| crystal | symmetry | case | method | result | lab value |
|---|---|---|---|---|---|
| monoclinic Bi₃SbS₃Te₃ | Pm | uniaxial strain ε = -2.4% along [010] | r2SCAN+D3(BJ) | lattice constant a 7.245 Å; unit-cell edge length b 4.056 Å; lattice parameter c 10.46 Å; density ρ 6.848 g/cm³; average distance from each atom to its closest neighbor 2.891 Å; d_min(Sb–first shell) 2.670 Å | - |
| CaLaNS | R3m | - | DFT-r2SCAN | lattice constant a 3.854 Å; lattice parameter c 19.36 Å; density ρ 4.500 g/cm³; average distance from each atom to its closest neighbor 2.634 Å | - |
| SrSi2-type BaSi₂ | - | - | DFT-r2SCAN | lattice constant a 6.740 Å; density ρ 4.198 g/cm³; average distance from each atom to its closest neighbor 2.766 Å; d_min(Si–first shell) 2.451 Å; maximum first-shell bond length around silicon 2.451 Å | a = 6.715 Å (SrSi2 type); BaSi2 (orthorhombic BaSi2 type, Pnma): density = 3.68 g/cm³ |
| orthorhombic CuSiSO₂ | Pmc2₁ | under 4 GPa | r2SCAN+rVV10 | lattice constant a 2.907 Å; unit-cell edge length b 5.828 Å; lattice parameter c 7.643 Å; density ρ 3.993 g/cm³; average distance from each atom to its closest neighbor 1.799 Å | - |
| orthorhombic ordered Ge₀.₂Si₀.₈ | Imma | - | DFT-r2SCAN | lattice constant a 3.876 Å; unit-cell edge length b 3.878 Å; lattice parameter c 27.41 Å; density ρ 2.982 g/cm³; average distance from each atom to its closest neighbor 2.367 Å | - |
| 8H-SiC | P63mc | +1% biaxial strain in the (0001) plane | DFT-r2SCAN | lattice constant a 3.109 Å; lattice parameter c 20.10 Å; density ρ 3.166 g/cm³; average distance from each atom to its closest neighbor 1.890 Å; d_min(Si–first shell) 1.889 Å; maximum first-shell bond length around silicon 1.901 Å | unstrained SiC (6H + 15R): density = 3.22 g/cm³ (ceramic, hot-pressed, Archimedes water immersion); unstrained SiC (8H, P63mc): a = 3.078, c = 20.108 Å |
| tetragonal CsRbS | P4₂/mmc | - | DFT-HSE06 | lattice constant a 5.655 Å; lattice parameter c 7.996 Å; density ρ 3.253 g/cm³; average distance from each atom to its closest neighbor 3.463 Å | - |
| chalcopyrite CuInS₂ | - | - | DFT-HSE06 | lattice constant a 5.551 Å; lattice parameter c 11.19 Å; density ρ 4.674 g/cm³; average distance from each atom to its closest neighbor 2.378 Å; d_min(Cu–first shell) 2.345 Å; maximum first-shell bond length around copper 2.345 Å | a = 5.51, c = 11.06 Å (experimental value quoted from Hahn et al.), density = 4.74 g/cm³ (roquesite, X-ray density) |